DFT results

monoclinic CH6N4O4 (P21/c, monoclinic), under 6 GPa
functional: r2SCAN+D3(BJ)
remark: doubtful
conduction-band effective mass: 3.44 m_0

rhombohedral GaN (gallium nitride) (R3m, rhombohedral)
functional: MVS
conduction-band effective mass: 0.19 m_0
experimental value: GaN (wurtzite, P63mc): electron mass 0.23 m_e (infrared spectroscopy)

cubic TeF6 (tellurium hexafluoride) (Im-3m, cubic), under 6 GPa
functional: rev-vdW-DF2
conduction-band effective mass: 0.66 m_0

KInCl3 (R-3)
functional: LDA
conduction-band effective mass: 0.56 m_0

CsGaTe2 (Ama2), +0.75% shear strain between [100] and [001]
functional: r2SCAN
conduction-band effective mass: 0.76 m_0

tetragonal Hg3BeS4 (I-42m, tetragonal)
functional: LDA
conduction-band effective mass: 0.06 m_0

Sn3S4Se2, two-dimensional crystal, +3% equibiaxial in-plane strain
functional: PBEsol
remark: doubtful
conduction-band effective mass: 0.37 m_0

triclinic C2ClNO (P-1, triclinic)
functional: r2SCAN+D3(BJ)
conduction-band effective mass: 3.19 m_0

orthorhombic InBiCa2S5 (Cmc21, orthorhombic)
functional: r2SCAN
conduction-band effective mass: 0.31 m_0

tetragonal YNbO4 (yttrium niobate) (P-4m2, tetragonal)
functional: TPSS
remark: doubtful
conduction-band effective mass: 0.64 m_0

yttrium orthoaluminate perovskite
functional: PBEsol
conduction-band effective mass: 1.48 m_0

C6H6AlIO2 (P-1), at 1 GPa
functional: HSE06+D3
remark: doubtful
conduction-band effective mass: 3.05 m_0

orthorhombic beryllium silicon nitride, (001) biaxial strain, ε = +0.75%
functional: r2SCAN
conduction-band effective mass: 0.48 m_0

monoclinic SbGa3Se4Te2 (Cm, monoclinic)
functional: r2SCAN
remark: doubtful: the differences between the cells may be largely numerical noise or rounding
conduction-band effective mass: 0.57 m_0

monoclinic ordered LaTa0.5Nb0.5O4 (C2, monoclinic), (100) biaxial strain, ε = -1.6%
functional: r2SCAN
conduction-band effective mass: 3.08 m_0

C2H7N3O2 (P-1), -2.4% biaxial strain in the (010) plane
functional: HSE06+D3
conduction-band effective mass: 3.23 m_0

triclinic C8H8O2Se2 (P-1, triclinic), constrained to the C8H8O2S2 lattice
functional: r2SCAN
conduction-band effective mass: 1.95 m_0

tetragonal CdBr2 (cadmium bromide) (I-42d, tetragonal)
functional: PBEsol
conduction-band effective mass: 0.34 m_0

Rb2SnBr2I2 (I4/mmm)
functional: HSE06
conduction-band effective mass: 0.21 m_0

HfW2S8 (P-3m1)
functional: LDA
remark: doubtful
conduction-band effective mass: 0.80 m_0

hexagonal LaYO3 (lanthanum yttrium oxide) (P-6m2, hexagonal), (0001) biaxial strain, ε = -0.8%
functional: HSE06
conduction-band effective mass: 0.52 m_0

triclinic PCl2 (P-1, triclinic)
functional: vdW-DF-C09
conduction-band effective mass: 1.15 m_0

triclinic ordered MgSn0.75Ge0.25P2 (P1, triclinic)
functional: PBEsol
remark: doubtful
conduction-band effective mass: 0.89 m_0

monoclinic C7H8N4Te (P21, monoclinic)
functional: EV93
remark: doubtful
conduction-band effective mass: 5.44 m_0